Calculations on CdGa$_{4}$Sb$_{4}$S [Cm, monoclinic] with r²SCAN yield a formation energy from the elements of -0.32 eV/atom.
In experiments on Ti3Cu4 (I4/mmm), the formation enthalpy is -68 kJ/mol (calorimetry). With r²SCAN, we obtain for Ti$_{3}$Cu$_{4}$ [I4/mmm, tetragonal] a formation energy from the elements of -0.14 eV/atom.
Calculations on AgAlSnSe$_{4}$ [I$\bar{4}$, tetragonal] with r2SCAN+rVV10 yield a formation energy from the elements of -0.58 eV/atom.
With r2SCAN+rVV10, we obtain for Na$_{6}$TlI$_{8}$ [Fm$\bar{3}$m, cubic] a formation energy from the elements of -1.25 eV/atom.
With r²SCAN, we obtain for YPd2Al3 [P6/mmm] a formation energy from the elements of -0.90 eV/atom.
With r²SCAN, we obtain for Tb2PdAg [P4/mmm] a formation energy from the elements of -0.62 eV/atom.
With r2SCAN+rVV10, we obtain for Zn$_{3}$BeSe$_{4}$ [P$\bar{4}$3m, cubic] a formation energy from the elements of -0.84 eV/atom.
With r2SCAN+rVV10, we obtain for Cd$_{2}$ZnSe$_{3}$ [Imm2, orthorhombic] a formation energy from the elements of -0.75 eV/atom.
With r²SCAN, we obtain for Al [Fd-3m] (no spin) a formation energy from the elements of 0.18 eV/atom.
Calculations on Pd$_{2}$S [Pnma, orthorhombic] with r²SCAN yield a formation energy from the elements of -0.15 eV/atom.
With r2SCAN+U, we obtain for TaVO5 [Pnma] a formation energy from the elements of -2.79 eV/atom.
Calculations on AgCdInSe$_{3}$ [Cc, monoclinic] with r2SCAN+rVV10 yield a formation energy from the elements of -0.56 eV/atom.
With r2SCAN+rVV10, we obtain for PbSe$_{3}$ [P2$_{1}$/m, monoclinic] a formation energy from the elements of -0.23 eV/atom.
With r2SCAN+U, we obtain for Ca$_{16}$MnV$_{15}$O$_{48}$ [P$\bar{1}$, triclinic] a formation energy from the elements of -2.92 eV/atom.
Calculations on TlYTe2 [R-3m] with r2SCAN+rVV10 yield a formation energy from the elements of -1.24 eV/atom.
Calculations on Mg$_{2}$Zr$_{3}$TiC$_{2}$ [R3m, rhombohedral] with r²SCAN yield a formation energy from the elements of -0.53 eV/atom.